Calculated properties

We ran r2SCAN meta-GGA on rhombohedral Pu3ScLi4Se8 (space group R-3m) and found that its mh (∥ ab) is 32 m_0.

We ran r2SCAN meta-GGA on Ti2PbC (space group P63/mmc) and found that its interband contribution to ε2 at 0.5 eV is 54, its interband contribution to ε2 at 0.75 eV is 28, its interband contribution to ε2 at 1 eV is 20, its interband contribution to ε2 at 1.25 eV is 20, its interband contribution to ε2 at 1.5 eV is 22 and its interband contribution to ε2 at 2 eV is 16.

When monoclinic GaInTl2Br4 (space group P2/m) is calculated with r2SCAN+rVV10, the magnitude of CQ(Ga) is 0.890 MHz and the position of the highest-frequency peak in the gallium NQR spectrum is 0.448 MHz.

When Mn2P3 (space group C2/m) is calculated with r2SCAN meta-GGA, the single-crystal elastic constant C46 is -8.9 GPa.

As measured, C5H9NS2 (P-1) has a volume of 10.80 Å³/atom (293 K, diffraction). When triclinic C5H9NS2 (space group P-1) is calculated with r2SCAN+rVV10, the atomic volume is 10.1 Å3/atom.

When PtAg2Ga8 (space group C2/m) is calculated with r2SCAN meta-GGA, the DOS(EF) is 0.28 per eV per atom.

We ran r2SCAN meta-GGA on tetragonal ZrHfO4 (space group I41md) and found that its single-crystal elastic constant C11 is 442 GPa, its single-crystal elastic constant C12 is 22.4 GPa, its single-crystal elastic constant C13 is 152 GPa, its single-crystal elastic constant C33 is 476 GPa, its single-crystal elastic constant C44 is 104 GPa and its single-crystal elastic constant C66 is 39.8 GPa.

We ran HSE06 hybrid DFT on orthorhombic RhPbKO4 (space group Imma) and found that its theoretical lowest direct bandgap is 1.60 eV, its theoretical band gap in the presence of spin-orbit coupling is 1.57 eV and its theoretical smallest same-k valence-to-conduction gap with SOC is 1.57 eV.

When CaLaAgS3 (space group Pnma) is calculated with r2SCAN shifted to the HSE06 gap, the theoretical onset energy in excess of the band gap Eg is 0.20 eV, the lowest photon energy with direct absorption coefficient α_dir ≥ 10 μm⁻¹ is 3.43 eV, the direct optical absorption coefficient α at λ = 589 nm is 0.00 per μm and the theoretical maximum power conversion efficiency of a 0.5 μm thick solar cell from direct absorption is 6.6 %.

When In2As (space group P-3m1) is calculated with r2SCAN+rVV10, the DOS(EF) is 0.30 per eV per atom.

We ran r2SCAN+rVV10 on rhombohedral C18H6Mg3O12 (space group R-3) and found that its formation energy per atom is -0.94 eV per atom.

When rhombohedral Fe17Th2 (space group R-3m) is calculated with r2SCAN meta-GGA, the CIE L* is 79, the color coordinate a* is 0.00, the yellowness (b*) is 3 and the CIELAB chroma is 3.

When the Mössbauer signal from 99Ru nuclei in tetragonal AgRuLa2 (space group P4/mmm) is calculated with r2SCAN meta-GGA, the isomeric shift of ruthenium referred to Ru metal is 0.02 mm/s, the Ru quadrupole coupling constant is 0.06 mm/s, the EFG tensor eigenvalue Vzz for Ru is 0.80 ×10²¹ V/m² and the Ru quadrupolar asymmetry parameter ηQ is 0.00.

When the Mössbauer signal from 193Ir nuclei in tetragonal AlIr2Mg3Li2 (space group P-4m2) is calculated with r2SCAN meta-GGA, the isomeric shift of iridium referred to Ir metal is 1.12 mm/s.

When monoclinic CrLiP2O7 (space group C2) is calculated with r2SCAN+U shifted to the HSE06 gap, the RI (long-wavelength limit) is 1.72, the high-frequency relative permittivity is 2.97, the n(589 nm) is 1.74, the static electronic birefringence is 0.030, the birefringence at 589 nm is 0.031 and the Abbe number is 53.

We ran r2SCAN meta-GGA on tetragonal Ba3Si4 (space group P42/mnm) and found that its shortest Si–Si distance is 2.39 Å and its shortest Ba–Si bond length is 3.29 Å.

When NaPuF5 (space group P-1) is calculated with r2SCAN meta-GGA, the CBM effective mass is 24.00 m_0.

When tetragonal PdRuMo2 (space group I4/mmm) is calculated with r2SCAN meta-GGA, the average Bader charge of Mo is 0.63 e, the average Bader charge of Ru is -0.52 e and the average Bader charge of Pd is -0.73 e.

When rhombohedral Rb3Fr5H8 (space group R-3m) is calculated with HSE06 hybrid DFT, the theoretical Eg is 2.85 eV.

When monoclinic TiC2O6 (space group P21/c) is calculated with r2SCAN meta-GGA, the n(Ti 3d) per atom summed over filled states is 2.0, the barycentre of the filled part of the Ti 3d band referenced to the valence band edge Ev is -4.15 eV, the n(C 2p) per atom summed over filled states is 1.3, the barycentre of the filled part of the C 2p band referenced to the valence band edge Ev is -6.13 eV, the n(O 2p) per atom summed over filled states is 4.7 and the barycentre of the filled part of the O 2p band referenced to the valence band edge Ev is -3.34 eV.

When cubic Ag3Sb4F24 (space group I-43d) is calculated with HSE06 hybrid DFT, the theoretical energy gap for one spin direction is 4.82 eV.

We ran r2SCAN meta-GGA on rhombohedral HgCaNa2F6 (space group R3) and found that its CBM effective mass is 0.77 m_0.

When trigonal V2BiRb3O8 (space group P-3m1) is calculated with r2SCAN shifted to the HSE06 gap, the lowest photon energy with direct absorption coefficient α_dir ≥ 1 μm⁻¹ is 4.65 eV, the theoretical onset energy in excess of the band gap Eg is 0.05 eV, the lowest photon energy with direct absorption coefficient α_dir ≥ 10 μm⁻¹ is 4.65 eV, the direct optical absorption coefficient α at λ = 589 nm is 0.00 per μm and the theoretical maximum power conversion efficiency of a 0.5 μm thick solar cell from direct absorption is 0.0 %.

We ran r2SCAN meta-GGA on orthorhombic Rh3YSi2 (space group Imma) and found that its atomic volume is 15.7 Å3/atom.